Simulation summary

| formula | symmetry | measured | theory | result |
|---|---|---|---|---|
| MgCu2 | Fd-3m | a = 7.034 Å (C15) | revPBE+D3 | a 6.847 Å |
| SrTa2O6 | Pnma | a = 11.013, b = 7.632, c = 5.621 Å (diffraction, on the paper's own axes) | vdW-DF2 | a 11.315 Å; lattice parameter b 7.783 Å; lattice parameter c 5.743 Å |
| α-Mg | - | a = 3.209, c = 5.21 Å (hcp, 298 K) | HSE06+D3 | a 3.136 Å; lattice parameter c 5.001 Å |
| K₂PdSe₁₀ | Pbam | - | BEEF-vdW | a 8.645 Å; lattice parameter b 17.009 Å; lattice parameter c 11.426 Å |
| TlTaS₃ | Pnma | a = 9.228, b = 3.503, c = 14.209 Å (diffraction, on the paper's own axes) | HSEsol | a 9.204 Å; lattice parameter b 3.477 Å; lattice parameter c 14.190 Å |
| orthoferrite TmFeO₃ | - | a = 5.576, b = 7.584, c = 5.251 Å (diffraction, on the paper's own axes) | r2SCAN meta-GGA | a 5.558 Å; lattice parameter b 7.544 Å; lattice parameter c 5.190 Å |
| Ba₂Cu₃O₄Cl₂ | I4/mmm | a = 5.519, c = 13.834 Å (single crystal, single-crystal X-ray diffraction) | r²SCAN+D3 | a 5.490 Å; lattice parameter c 13.857 Å |
| zinc-blende MgS | - | a = 5.62 Å (zincblende) | BLYP | a 5.746 Å |
| cubic Cs₂AgInCl₆ | - | a = 10.47 Å (cubic double perovskite (elpasolite), 300 K, powder XRD) | r²SCAN0 | a 10.501 Å |
| L12 LaPd₃ | - | a = 4.225 Å (diffraction) | r²SCAN0 | a 4.190 Å |
| hexagonal TaSi₂ | - | a = 4.773, c = 6.552 Å (CrSi2 type) | r2SCAN meta-GGA | a 4.778 Å; lattice parameter c 6.553 Å |
| ZrSiO4 | I41/amd | a = 6.605, c = 5.998 Å (synchrotron powder X-ray diffraction) | DFT (PBEsol) | a 6.619 Å; lattice parameter c 5.980 Å |
| Rh₂VSn | I4/mmm | a = 4.062, c = 7.291 Å (tetragonally distorted Heusler) | DFT-LDA | a 3.977 Å; lattice parameter c 7.303 Å |
| chalcopyrite CdGeP₂ | I4̄2d | a = 5.741, c = 10.775 Å | optB86b-vdW | a 5.765 Å; lattice parameter c 10.880 Å |
| YCd₄O(BO₃)₃ | Cm | - | r2SCAN meta-GGA | a 7.927 Å; lattice parameter b 15.732 Å; lattice parameter c 3.489 Å; unit-cell angle β 99.97 deg |
| SiI₄ | Pa3̄ | a = 12.01 Å (cubic) | r²SCAN-L | a 12.235 Å |
| hydroxyl topaz (Al₂SiO₄(OH)₂) | Pnma | - | HSE06 hybrid DFT | a 8.951 Å; lattice parameter b 8.538 Å; lattice parameter c 4.672 Å |
| LaCuOTe | P4/nmm | a = 4.178 Å (single crystal, 153 K, single-crystal X-ray diffraction) | PBE+D3 | a 4.149 Å; lattice parameter c 9.182 Å |
| shandite-type Co₃Sn₂S₂ | - | a = 5.361, c = 13.136 Å (rhombohedral, 123 K) | PBE0 | a 5.451 Å; lattice parameter c 13.305 Å |
| Cs₃Nb₂AsSe₁₁ | Cc | - | DFT (PBE) | a 15.569 Å; lattice parameter b 14.488 Å; lattice parameter c 10.431 Å; unit-cell angle β 96.19 deg |
| OsO4 | C2/c | - | r²SCANh | a 9.423 Å; lattice parameter b 4.478 Å; lattice parameter c 8.572 Å; unit-cell angle β 116.51 deg |
| Li₂WO₄-I | - | a = 14.361, c = 9.602 Å (phenakite type, single crystal, X-ray diffraction) | r²SCAN+rVV10 | a 14.247 Å; lattice parameter c 9.506 Å |
| KI | Fm-3m | a = 7.07 Å | r²SCAN+D3 | a 7.018 Å |
| Li₂EuGeS₄ | I4̄2m | a = 6.545, c = 7.696 Å | HSE06+D3 | a 6.432 Å; lattice parameter c 7.545 Å |